Calculated properties

rev-vdW-DF2 run on HfH2Se2 in C2/m, #12 (remark: without LO-TO splitting) finished: highest optical phonon frequency at Γ = 4235 cm-1
PET-OMAD-S (machine-learned potential) run on Ti3Mo5 in Imm2, #44 (remark: without LO-TO splitting) finished: highest optical phonon frequency at Γ = 284 cm-1
MACE-MPA-0 (machine-learned potential) run on U3Si in I4/mmm, #139 (remark: without LO-TO splitting) finished: highest optical phonon frequency at Γ = 264 cm-1
PBEsol run on RuAs4 in C2221, #20 (remark: without LO-TO splitting) finished: highest optical phonon frequency at Γ = 299 cm-1
PET-OMat-S (machine-learned potential) run on Mg2Mn2S3Se in R-3m, #166 (remark: not the ground state; without LO-TO splitting) finished: highest optical phonon frequency at Γ = 351 cm-1
PBEsol run on YGa12 in Fm-3m, #225 (remark: without LO-TO splitting) finished: highest optical phonon frequency at Γ = 313 cm-1
vdW-DF run on CS2 in P42/mnm, +0.75% biaxial strain in the (001) plane (remark: without LO-TO splitting) finished: highest optical phonon frequency at Γ = 1484 cm-1 [measured: unstrained CS2 (Cmce): highest zone-centre phonon = 1530 cm⁻¹ (ATR infrared)]
SevenNet-0 (machine-learned potential) run on BaCaAsBr in R-3m (remark: without LO-TO splitting) finished: highest optical phonon frequency at Γ = 177 cm-1
LDA run on Mn3PbGe2 in P6/mmm, #191 (remark: without LO-TO splitting) finished: highest optical phonon frequency at Γ = 323 cm-1
LDA run on LiTiRhGe in F-43m, #216 (remark: without LO-TO splitting) finished: highest optical phonon frequency at Γ = 443 cm-1
PET-OMAD-S+D3(BJ) (machine-learned potential) run on CBr4N2S3 in Pna21, #33, at 2 GPa (remark: without LO-TO splitting) finished: highest optical phonon frequency at Γ = 1337 cm-1
Stillinger-Weber (force field) run on Zn7HgSe7Te in P3m1 (remark: without LO-TO splitting) finished: highest optical phonon frequency at Γ = 329 cm-1
PET-OMat-S (machine-learned potential) run on CoNi3Ge2 in P3m1, #156 (remark: without LO-TO splitting) finished: highest optical phonon frequency at Γ = 296 cm-1
MACE-MPA-0 (machine-learned potential) run on Ni2B in P63/mmc, #194 (remark: without LO-TO splitting) finished: highest optical phonon frequency at Γ = 606 cm-1
PET-OMat-S+D3(BJ) (machine-learned potential) run on C2H9N4Te4P in Cc, at 2.5 GPa (remark: without LO-TO splitting) finished: highest optical phonon frequency at Γ = 3395 cm-1
LDA run on LiVIrAl in F-43m, #216 (remark: without LO-TO splitting) finished: highest optical phonon frequency at Γ = 485 cm-1